First-principles data

Within HSE06 hybrid DFT, tetragonal Ba₂ZrS₂Te₂ [I4/mmm] (uniaxial strain ∥ [001]: +3%) is found to have a lattice constant a of 5.011 Å, a unit cell dimension c of 18.00 Å, a D_calc of 5.035 g cm⁻³, a mean distance to the closest neighbouring atom of 2.902 Å, a minimum first-shell distance around Te of 2.962 Å and a longest Te–neighbour distance in the first coordination sphere of 2.962 Å. Within r2SCAN meta-GGA, orthorhombic Y₃Pt [Cmcm] (under 6 GPa) is found to have a lattice constant a of 3.755 Å, a lattice constant b of 11.97 Å, a unit cell dimension c of 8.940 Å, a D_calc of 7.636 g cm⁻³, a mean distance to the closest neighbouring atom of 2.877 Å and an average Pt-site bond length (8 nearest neighbors) of 2.944 Å. rhombohedral NaFe₂BiO₆ [R3] (spin-paired calculation) was studied in r2SCAN meta-GGA, where its lattice constant a equals 5.253 Å, its unit cell dimension c equals 12.75 Å, its D_calc equals 7.185 g cm⁻³ and its mean distance to the closest neighbouring atom equals 1.940 Å. Within DFT (PBEsol), cubic TiNb₃Co₈Al₄ [Pm-3m] is found to have a lattice constant a of 5.860 Å, a D_calc of 7.476 g cm⁻³ and a mean distance to the closest neighbouring atom of 2.531 Å. Experiment gives CO2 (Pa-3) a = 5.56 Å (cubic, molecular centres on fcc lattice) and a density of 1560 kg/m³, or 1.56 g/cm³ (dry ice). CO₂-I was studied in HSE06+D3, where its lattice constant a equals 5.680 Å, its D_calc equals 1.595 g cm⁻³ and its mean distance to the closest neighbouring atom equals 1.162 Å. Within r2SCAN meta-GGA, monoclinic Zr₄HfTaMo₂C₈ [C2/m] ((001) biaxial strain, ε = +1%) is found to have a lattice constant a of 11.30 Å, a lattice constant b of 6.519 Å, a unit cell dimension c of 6.467 Å, a D_calc of 8.680 g cm⁻³, a mean distance to the closest neighbouring atom of 2.271 Å and a minimum first-shell distance around Zr of 2.310 Å. When C6H8B2O4 (P-1) is measured, a = 4.989, b = 5.305, c = 7.368 Å (293 K, X-ray diffraction, on the paper's own axes). Within HSE06+D3, triclinic C₆H₈B₂O₄ [P-1] ((010) biaxial strain, ε = +2.4%) is found to have a lattice constant a of 5.036 Å, a lattice constant b of 5.132 Å, a unit cell dimension c of 7.437 Å, a D_calc of 1.506 g cm⁻³, a mean distance to the closest neighbouring atom of 1.101 Å and a minimum first-shell distance around B of 1.364 Å. Within r2SCAN meta-GGA, monoclinic Hf₂MnS₄ [C2/m] is found to have a lattice constant a of 13.59 Å, a lattice constant b of 3.568 Å, a unit cell dimension c of 6.178 Å, a D_calc of 6.706 g cm⁻³, a mean distance to the closest neighbouring atom of 2.534 Å and an interaxial angle β in the conventional cell of 116.7 °. tetragonal Pt₈Sn [I4/mmm] ((110) biaxial strain, ε = -0.8%) was studied in r2SCAN meta-GGA, where its lattice constant a equals 8.436 Å, its unit cell dimension c equals 3.963 Å, its D_calc equals 19.78 g cm⁻³, its mean distance to the closest neighbouring atom equals 2.791 Å, its minimum first-shell distance around Sn equals 2.788 Å and its longest Sn–neighbour distance in the first coordination sphere equals 2.821 Å. tetragonal VNi [P4/mmm] (uniaxial strain ∥ [001]: -1%) was studied in r2SCAN meta-GGA, where its lattice constant a equals 2.510 Å, its unit cell dimension c equals 3.673 Å, its D_calc equals 7.870 g cm⁻³, its mean distance to the closest neighbouring atom equals 2.510 Å, its minimum first-shell distance around Ni equals 2.510 Å and its longest Ni–neighbour distance in the first coordination sphere equals 2.554 Å. tetragonal Y₂Co₂O₅ [P4₂/m] was studied in DFT (PBEsol), where its lattice constant a equals 6.185 Å, its unit cell dimension c equals 5.272 Å, its D_calc equals 6.185 g cm⁻³ and its mean distance to the closest neighbouring atom equals 1.986 Å. In the lab, NaMnO2 (β, Pmmn) shows a density of 4.2 g/cm³. monoclinic NaMnO₂ [P2/c] was studied in DFT (PBEsol), where its lattice constant a equals 2.833 Å, its lattice constant b equals 6.293 Å, its unit cell dimension c equals 5.539 Å, its D_calc equals 4.293 g cm⁻³, its mean distance to the closest neighbouring atom equals 2.013 Å and its interaxial angle β in the conventional cell equals 120.5 °.